Simulation summary

compound, symmetry, system, experimental value, theory, remark, result
Na2SnCl4, "Cmmm, #65", on the lattice of Na2SnBr4, -, LDA (VWN), -, calculated direct band gap 3.057 eV
Pb2SnTiO6, "P4/mmm, #123", -, -, QSGW, -, calculated direct band gap 3.735 eV; median photon energy hν for optical transitions 7.980 eV
C8H10N2O3, "Cc, #9", at 8 GPa, -, DD-r2SCANH, -, calculated direct band gap 4.191 eV
Ga4Al3P6As, "R3m, #160", +0.5% biaxial strain in the (10-10) plane, -, GGA-PBEsol, -, calculated direct band gap 1.485 eV
MgSnSi2O6, "R-3, #148", -, -, rev-vdW-DF2, -, calculated direct band gap 2.663 eV
Pb4ZnS4Se, R3m, -, -, r2SCAN+rVV10, -, calculated direct band gap 1.458 eV
Ba3ZrTi2O9, Amm2, "+1% biaxial strain in the (001) plane, other dimensions held", -, GW (G0W0@r2SCAN), -, calculated direct band gap 3.775 eV
C8H18N2Te4, "C2/m, #12", +0.75% biaxial strain in the (100) plane, -, HSE06+D3(BJ), -, calculated direct band gap 1.736 eV; direction-averaged hole mass m_h (harmonic mean) 1.020 m0
RbYbSe2, "P6_3/mmc, #194", -, -, GGA-PBEsol, 4f levels left out, calculated direct band gap 2.654 eV
Cu2ZnGeS4, Ama2, -3% biaxial strain in the (001) plane, "unstrained Cu2ZnGeS4 (Pmn21): smallest direct gap = 2.38 eV (300 K, electrolyte electroreflectance)", M06, doubtful: the result may owe much to the strain of another method's geometry, calculated direct band gap 2.162 eV; median photon energy hν for optical transitions 7.070 eV
C2H6Cl5SeTa, "Cmc2_1, #36", at 0.5 GPa, -, revM11, -, calculated direct band gap 8.588 eV
C16H4Cl4N4, "P-1, #2", +1% biaxial strain in the (010) plane, -, HSE06+D3(BJ), -, calculated direct band gap 2.275 eV
bcc SF6, Im-3m, -, -, LC-ωPBE, -, calculated direct band gap 15.29 eV
ZrS2O6, "P-3m1, #164", -, -, HSE06+D3(BJ), -, calculated direct band gap 5.333 eV; median photon energy hν for optical transitions 9.936 eV
Sc2Si4O11, "P-1, #2", at 1.5 GPa, -, evGW0@r2SCAN, -, calculated direct band gap 7.570 eV
SiGeO4, "Cmmm, #65", -, -, r2SCAN meta-GGA, -, calculated direct band gap 3.970 eV
aluminum orthoniobate, "P2_12_12, #18", +0.5% biaxial strain in the (100) plane, -, GW (G0W0@r2SCAN), -, calculated direct band gap 4.192 eV
C7F9N, "Fdd2, #43", -, -, r2SCAN+D4, -, calculated direct band gap 4.871 eV
Mg3Zn3S4Se2, "P3m1, #156", -, -, GGA-PBEsol, -, calculated direct band gap 1.922 eV
C4H3BrN2, P21/c, at 2 GPa, -, HSE06+D3(BJ), -, calculated direct band gap 4.369 eV
TiSn3S7Se, "R3m, #160", -1% uniaxial strain along [0001], -, GW (G0W0@HSE06), -, calculated direct band gap 1.603 eV
iron tribromide, "R-3, #148", -, -, r2SCAN+rVV10, -, calculated direct band gap 1.150 eV
NaClF, I4/mmm, +1.6% biaxial strain in the (110) plane, -, GGA-PBEsol, -, calculated direct band gap 2.038 eV
In3Al2Ga2Sb2As5, "Cm, #8", -, -, r2SCAN+D3(BJ)-ATM, -, calculated direct band gap 0.456 eV